Computed values

rubidium bromide [Pm-3m], (001) in-plane biaxial strain of +1% by LDA (VWN) → calculated smallest valence-to-conduction band gap at the same k-point 4.151 eV [measured: unstrained RbBr (Fm-3m): band gap = 7.7 eV (single crystal)]
cesium auride [Pm-3m], uniaxially strained by -0.75% along [111] by LDA → electron band mass 0.18 m₀
Sn2PbBaO6 [P4/mmm], uniaxially strained by -2% along [110] by SevenNet-l3i5 (machine-learned potential) → V/N 14 Å³ per atom
V2MoO8, sheet, +1% uniaxial strain along a shortest lattice vector by r²SCAN → electron band mass 0.96 m₀
rock-salt vanadium nitride [Fm-3m] by PET-OMat-S (machine-learned potential) → Voigt–Reuss–Hill shear modulus 148.0 GPa, Young's modulus E in the Hill approximation 378.1 GPa, elastic modulus C11 573.0 GPa, elastic modulus C12 138.0 GPa, elastic modulus C44 113.9 GPa, Poisson's ratio (Voigt–Reuss–Hill average) 0.277 [measured: shear modulus = 142 GPa (NaCl type), Young's modulus = 380 GPa (cubic, 298 K); VN (Fm-3m): C11 = 533 GPa (film, line-focus acoustic microscopy), C12 = 135 GPa (film, line-focus acoustic microscopy), C44 = 133 GPa (film, line-focus acoustic microscopy), Poisson's ratio = 0.256 (film, VRH average of measured elastic constants)]
FePt2Ni [P4/mmm], +2% uniaxial strain along [001], other dimensions held by EAM (force field) → ΔE vs. the undeformed cell 3.531 meV per atom, σ (uniaxial, tension positive) 4.442 GPa
HgZn3S3Se [P3m1], +3% uniaxial strain along [1-100] by HSE06 → calculated smallest valence-to-conduction band gap at the same k-point 1.908 eV
zinc indium telluride [I-4], (001) in-plane biaxial strain of +0.5% by PET-OMAD-S (machine-learned potential) → ΔE vs. the undeformed cell 0.223 meV per atom, mean in-plane normal stress in the tension-positive convention 0.203 GPa
zinc-blende boron phosphide by B3LYP → calculated energy band gap 2.7 eV [measured: band gap = 2.2 eV (powder, optical spectroscopy)]
Ga5Al3N8 [Cm], -2.4% biaxial strain in the (001) plane by MACE-MPA-0 (machine-learned potential) → ΔE vs. the undeformed cell 17.50 meV per atom, mean in-plane normal stress in the tension-positive convention -10.87 GPa
NiFeB2 [Pmn21], (001) in-plane biaxial strain of +1.2% by PBE → ΔE vs. the undeformed cell 3.248 meV per atom, mean in-plane normal stress in the tension-positive convention 5.419 GPa
YScInN3 [Imm2] by PBEsol0 → calculated smallest valence-to-conduction band gap at the same k-point 3.379 eV
Ta5ZrC6 [P2/m], (001) in-plane biaxial strain of -2% by PBEsol → maximum first-shell bond length around tantalum 2.228 Å, (001) out-of-plane strain 1.424 %
TiSiC2 [P63mc] by PBEsol → electron band mass 0.36 m₀
beta-silver selenide by r²SCAN → maximum first-shell bond length around silver 3.525 Å
wurtzite indium phosphide [P63mc] by r²SCAN+D4 → softest optical mode frequency at q = 0 (negative if unstable) 53.13 1/cm